According to r2SCAN+D4, Al2TeSe (P-6m2, hexagonal) has a reciprocal of the direction-averaged inverse hole effective mass of 0.450 m₀, a Hill-averaged shear modulus GH of 15.90 GPa, a modulus of elasticity (Hill average) of 39.62 GPa, a second-order elastic constant C11 of 85.95 GPa, a second-order elastic constant C12 of 22.31 GPa and a second-order elastic constant C13 of 7.42 GPa. According to DFT (PBEsol), the (110) surface of RuCoAl2 (P4/mmm) (8.2 Å film) has a DOS near EF (about ±0.2 eV) of 0.935 states/eV per atom. According to DFT (PBEsol), NaRbS3 (Cmc2_1, orthorhombic) has an isotropic aggregate VS of 1.948 km/s and a Debye temperature (elastic) of 215.4 K. At the SevenNet-0 (machine-learned potential) level, a neutral Ta vacancy in TaN (P-3m1) (36-atom cell, N-rich) shows a formation enthalpy of -1.2 eV. At the DFT-LDA level, NaCl-type hafnium(IV) carbide(0 0 1) (film 11.4 angstroms in thickness) shows a DOS near EF (about ±0.2 eV) of 0.152 states/eV per atom. According to DFT (PBEsol), ZnCuS2(11-20) (P3m1, trigonal) (film 3.7 angstroms in thickness) has a surface energy of 0.5 J m⁻². At the LDA (VWN) level, CoFe4(0 0 1) (I4/mmm, tetragonal) (film 21.4 angstroms in thickness) (remark: doubtful: it includes the strain energy of another functional's geometry) shows a surface energy of 3.4 J m⁻². At the PW91 level, Ni2GeSi (P2_1/m, monoclinic) (remark: doubtful: it includes the strain energy of another functional's geometry) shows an E_form of -0.4 eV per atom. According to HSE06@PBE, a Ga-on-Al substitution in AlInN2 (I-42d, tetragonal) (1/10 substitution) has a calculated max. energy gap near EF of 2.411 eV and a calculated E_gap (HOMO-LUMO) of 2.411 eV. Experiment gives Al0.5In0.5N (alloy, wurtzite, P63mc) an optical gap of 2.56 eV (film, sputtered on sapphire, degenerate n-type 10^20-10^21 cm-3, Burstein-Moss shifted). According to r2SCAN meta-GGA, In4AgNi3Co3Pd (Pm, monoclinic) has a DOS near EF (about ±0.4 eV) of 0.631 states/eV per atom, a spin polarisation in the vicinity of the Fermi level of -32.50 % and a maximum site-projected spin moment of 1.984 μB. At the DFT (PBEsol) level, a Ge-on-Si substitution in A15 trichromium silicide (1/8 substitution) shows a DOS near EF (about ±0.4 eV) of 0.683 states/eV per atom. At the DFT (PBEsol) level, Al4PAs2Sb (Cm, monoclinic) shows an E_form of -0.4 eV per atom. According to DFT (PBEsol), FeNi (C2/m, monoclinic) has a net magnetic moment μ of 1.6 μB per atom. As measured, FeNi (alloy, Fm-3m) has a saturation moment per atom of 1.64 μB (magnetic induction). According to DFT (PBE), the (0 0 1) face of yttrium orthoniobate (YNbO4) (P2/c, monoclinic) (film 7.9 angstroms in thickness) has an E_vac − E_CBM of 3.4 eV. According to DFT (PBE), the (11-20) surface of WC-type NbN (P-6m2) (8.8 Å film) (remark: doubtful: it includes the strain energy of another functional's geometry) has a surface energy of 3.0 J m⁻². According to DFT (PBE), As substituting for S in Al4Te2SeS (Pm) (1 in 4) has a total magnetic moment per cell of 0.996 μB and a maximum site-projected spin moment of 0.254 μB. At the DFT (PBE) level, beta1-trinickel silicide(1 1 1) (film 8.1 angstroms in thickness) shows a work function Φ of 5.0 eV. At the DFT (PBEsol) level, MgNi2O4 (I41/a) shows a V/N of 10 Å3/atom. At the DFT (PBEsol) level, CoFe2Mn(1 1 0) (P4mm, tetragonal) (film 7.9 angstroms in thickness) shows a ⟨dNN⟩ of 2.371 Å, a film thickness (nucleus to nucleus) of 6.008 Å and a shortest interatomic distance d_min of 2.323 Å. At the r2SCAN+D4 level, Bi2Sb2Se3Te3 (Pm, monoclinic) (remark: doubtful: it includes the strain energy of another functional's geometry) shows an E_form of -0.2 eV per atom. At the DFT (PBEsol) level, WTaSi4(0 1 0) (Cmmm, orthorhombic) (film 11.9 angstroms in thickness) shows a work function Φ of 4.3 eV. At the WC level, Al5Cu2(0 1 0) (P-1, triclinic) (film 11.3 angstroms in thickness) shows a DOS near EF (about ±0.2 eV) of 0.355 states/eV per atom. At the PBE0@PBE level, cubic CsO4Cl shows a calculated direct gap Eg,dir of 8.246 eV. At the PET-OMAD-S+D3(BJ) (machine-learned potential) level, a 2D sheet of SnHf2S6 (C2/m, monoclinic) (number of layers: 2) shows an energy of cleavage of 0.6 J m⁻².